Task: estimate the r²SCAN+rVV10 result for monoclinic gallium sesquisulfide (space group Cc).
Answer: closest approach in energy of the next band to the lowest conduction band in the vicinity of the CBM 0.38 eV, m*<sub>e</sub> along the lightest axis 0.23 mₑ, electron effective mass in the heaviest direction 0.34 mₑ, energy separation between the CBM and the opposite-spin conduction band edge 0.00 eV, interband spacing to the next-higher band at the electron band edge 0.45 eV and minimum splitting between the top two valence bands near the VBM 0.50 eV

Task: estimate the the Hubbard-I limit (on PBEsol, with multiplets scaled to measurement) result for monoclinic Eu<sub>2</sub>MoO<sub>6</sub> (space group C2/c).
Answer: Hubbard-I f-ion valence 3 and energy to transfer an electron from the valence band to the f shell (Hubbard-I) 3.3 eV

Task: estimate the r2SCAN meta-GGA result for tetragonal HfZrCN (space group P4/mmm).
Answer: calculated density 10.00 g/cc, formation energy with respect to competing phases 1 meV atom⁻¹, crystal binding energy relative to isolated atoms 7.69 eV atom⁻¹ and Fermi-level density of states 0.22 per eV per atom

Q: What does HSE06 hybrid DFT give for triclinic Be<sub>3</sub>Al<sub>4</sub>O<sub>9</sub> (space group P1)?
A: The formation energy per atom is -2.99 eV atom⁻¹.

Task: estimate the rev-vdW-DF2 result for RuIr8(NH3)2(AsS)8(S2) (space group P21/c).
Answer: theoretical minimum vertical gap of the isolated monolayer minus its band gap 0.31 eV, isolated-layer ionization energy IE (work function if metallic) 1.80 eV, vacuum-level shift from one side of a freestanding layer to the other 0.00 eV, theoretical band gap increase from bulk to freestanding monolayer -0.38 eV and areal magnetization of an isolated monolayer 0 μB per nm²

Task: estimate the r²SCAN+rVV10 result for RbNaCa2I6 (space group P-31m).
Answer: formation energy per atom -1.73 eV atom⁻¹

Q: What does r²SCANh give for CdAl16Sn7O32 (space group Pm)?
A: The atomic volume is 13.9 Å³ per atom.

Q: What does r²SCAN+rVV10 give for VO2F·H2O (space group Pc)?
A: The compression modulus is 43 GPa.

Task: estimate the r2SCAN meta-GGA result for tetragonal ThCoC (space group P4<sub>2</sub>/mmc).
Answer: calculated density 10.10 g/cc, formation energy with respect to competing phases 2 meV atom⁻¹, crystal binding energy relative to isolated atoms 6.40 eV atom⁻¹ and Fermi-level density of states 0.43 per eV per atom

Q: What does r2SCAN meta-GGA give for trigonal Pd<sub>20</sub>In<sub>4</sub>B<sub>3</sub> (space group P-3m1)?
A: The net magnetization is 0.00 μB per atom.

Task: estimate the DFT (PBEsol) result for the tetragonal Sc<sub>3</sub>V<sub>7</sub>C<sub>8</sub>(101) surface (space group I4/m).
Answer: surface formation energy 2.70 J/m2

Q: What does r2SCAN meta-GGA give for rhombohedral LiTaN<sub>2</sub> (space group R-3m)?
A: The calculated density is 8.61 g/cc, the formation energy with respect to competing phases is 47 meV atom⁻¹ and the crystal binding energy relative to isolated atoms is 6.01 eV atom⁻¹.

Task: estimate the DFT (PBEsol) result for tetragonal Ba<sub>2</sub>Sb (space group I4/mmm).
Answer: atomic volume 41.0 Å³ per atom

Q: What does r2SCAN meta-GGA give for the (010) surface of orthorhombic Si<sub>2</sub>ON<sub>2</sub> (disilicon dinitride oxide) (space group Pbcn)?
A: The surface formation energy is 2.27 J/m2.

Task: estimate the r2SCAN meta-GGA result for the (111) surface of LiTa3Os4 (space group P4/mmm).
Answer: surface formation energy 3.26 J/m2

Task: estimate the r²SCAN+U result for triclinic SrCa<sub>15</sub>YCu<sub>31</sub>O<sub>64</sub> (space group P1).
Answer: theoretical electronic band gap 0.53 eV

Q: What does r2SCAN meta-GGA give for hexagonal ZrMnSi (space group P-62m)?
A: The formation energy per atom is -0.76 eV atom⁻¹.

Task: estimate the r²SCAN+U ΔSCF, scaled to measurement result for CsSrBr3 (space group Pnma).
Answer: est. first 4f-to-5d transition energy of Ce(III) in absorption 3.59 eV

Task: estimate the r2SCAN meta-GGA result for rhombohedral Ti<sub>3</sub>W<sub>2</sub>N<sub>6</sub> (space group R-3m).
Answer: net magnetization 0.00 μB per atom

Task: estimate the DFT (PBEsol) result for tetragonal AgBi<sub>2</sub>O<sub>6</sub> (space group P4<sub>2</sub>/mnm).
Answer: calculated density 8.37 g/cc, formation energy with respect to competing phases 119 meV atom⁻¹ and Fermi-level density of states 0.54 per eV per atom

Q: What does r²SCAN+rVV10 give for the half-Heusler ZrPtPb(100) surface (remark: may be polar)?
A: The surface formation energy is 2.07 J/m2.

Q: What does r2SCAN meta-GGA give for the (001) surface of orthorhombic BaSi<sub>2</sub>O<sub>5</sub> (barium disilicate) (space group Cmce)?
A: The valence band maximum below the vacuum level is 7.78 eV.

Q: What does DD-r²SCANH give for calcite-type aluminum orthoborate (space group R-3c)?
A: The excess of the smallest direct bandgap over the fundamental bandgap at the DD-r2SCANH level is 0.11 eV.

Task: estimate the r2SCAN meta-GGA result for monoclinic V<sub>4</sub>Ni<sub>12</sub>Cu<sub>3</sub>Zn (space group P2<sub>1</sub>/m).
Answer: calculated density 8.75 g/cc, formation energy with respect to competing phases 19 meV atom⁻¹, crystal binding energy relative to isolated atoms 4.56 eV atom⁻¹ and Fermi-level density of states 0.56 per eV per atom